First-principles data

HSE06 predicts that spinel MgSc2S4 has a calculated minimum direct energy gap of 2.63 eV and a calculated band gap including spin-orbit coupling of 2.60 eV. Measurements on MgSc2S4 (Fd-3m) find a band gap of 3.0 eV (powder, 300 K, optical).
HSE06 gives Li5VO(PO4)2 in Ibam, #72 a calculated minimum direct energy gap of 3.07 eV.
HSE06 predicts that Rb3PbCr2Br9 in Cm, #8 has a calculated minimum direct energy gap of 1.91 eV and a calculated band gap including spin-orbit coupling of 1.76 eV.
HSE06 predicts that CaBeZr2N4 in Cmcm, #63 has a calculated minimum direct energy gap of 1.67 eV and a calculated band gap including spin-orbit coupling of 1.40 eV.
HSE06 predicts that Tl5BiF8 in R-3m, #166 has a calculated minimum direct energy gap of 4.37 eV, a calculated band gap including spin-orbit coupling of 3.99 eV and a calculated direct gap E_g,dir with spin-orbit coupling included of 3.99 eV.
HSE06 predicts that C5H4Cl2N2O in Pna21 has a calculated minimum direct energy gap of 5.00 eV and a calculated band gap including spin-orbit coupling of 4.98 eV.
HSE06 predicts that Li2AgPO4 in I-42m, #121 has a calculated minimum direct energy gap of 5.15 eV and a calculated band gap including spin-orbit coupling of 3.89 eV.
HSE06 predicts that Rb2NbO2F3 in Pnma has a calculated minimum direct energy gap of 4.70 eV and a calculated band gap including spin-orbit coupling of 4.70 eV.
HSE06 gives K4Mg2PbSn in Amm2 a calculated minimum direct energy gap of 0.53 eV, a calculated band gap including spin-orbit coupling of 0.22 eV and a calculated direct gap E_g,dir with spin-orbit coupling included of 0.39 eV.
HSE06 gives CrSnTaO6 in P-31c a calculated minimum direct energy gap of 4.17 eV and a calculated band gap including spin-orbit coupling of 4.06 eV.
HSE06 predicts that Tm2Te4SO14 in P-1 (remark: 4f levels left out) has a calculated minimum direct energy gap of 4.93 eV, a calculated band gap including spin-orbit coupling of 4.83 eV and a calculated direct gap E_g,dir with spin-orbit coupling included of 4.89 eV.
r2SCAN+U predicts that Ag2MnF6 in C2/m has a calculated minimum direct energy gap of 1.64 eV.
HSE06 gives K3PrDy2O6 in C2/m, #12 (remark: 4f levels left out) a calculated minimum direct energy gap of 5.40 eV.
HSE06 gives LiTlMoCl6 in C2, #5 a calculated minimum direct energy gap of 1.28 eV.
HSE06 predicts that C11H17NO in C2 has a calculated minimum direct energy gap of 5.06 eV and a calculated band gap including spin-orbit coupling of 5.04 eV.
HSE06 predicts that Co2(SeO3)F2 in Pnma, #62 has a calculated minimum direct energy gap of 4.89 eV.